1. Ag2 Mg1 Se4 Si1 in #7: DFT-HSE06 calculated lowest direct bandgap 2.37 eV, calculated fundamental gap including spin–orbit effects 2.29 eV
2. Y3InO6 (yttrium indium oxide) in #206, neutral O vacancy: DFT-HSE06 total magnetic moment difference (cell with one vacancy minus perfect cell) 0.00 Bohr magnetons
3. MgCu2 in Fd-3m, (111) surface, slab: large: DFT-r2SCAN DFT-r2SCAN adsorption energy of atomic chlorine -1.89 eV, r2SCAN Ead(OH) -1.44 eV, ΔE(Cl*) − ΔE(OH*) computed with r2SCAN -0.453 eV
4. O40 Pd8 Se15 Si1 in #1: HSE06+D3 total magnetic moment per atom 0.00 μB/atom
5. Mg2ZnS3 (magnesium zinc sulfide) in #36: DFT-HSE06 calculated lowest direct bandgap 4.23 eV
6. nickel niobate in #136: r2SCAN+U+rVV10 largest atomic magnetic moment 1.70 Bohr magnetons, μ_0M_s 0.00 T, E(lowest non-FM order) − E(FM) -5 meV per magnetic atom
7. B2 MnZn in Pm-3m: DFT-r2SCAN D_calc 7.09 g/cm^3, energy above the convex hull of competing phases -11 meV per atom, energy of cohesion 2.46 eV atom⁻¹, N(EF) 0.38 per eV per atom
8. O13 Te5 Yb2 in #2: r2SCAN+D4 (remark: the magnetic order is undecided) largest atomic magnetic moment 0.94 Bohr magnetons, μ_0M_s 0.08 T
9. O32 Ru1 Y15 in #8: DFT-r2SCAN shear modulus G 54 GPa, E-modulus 146 GPa
10. 4H-tin disulfide in #186: DFT-HSE06 calculated bandgap energy 1.99 eV [experimental value: band gap 2.22 eV (4-layer polytype, optical absorption)]
11. Zr2TcAl3 in P63/mmc, (10-10) surface: DFT-r2SCAN γ_surf 1.76 J/m²
12. Zr4AlN2 (zirconium aluminum nitride) in #63, (001)-oriented surface: DFT-PBEsol γ_surf 2.02 J/m²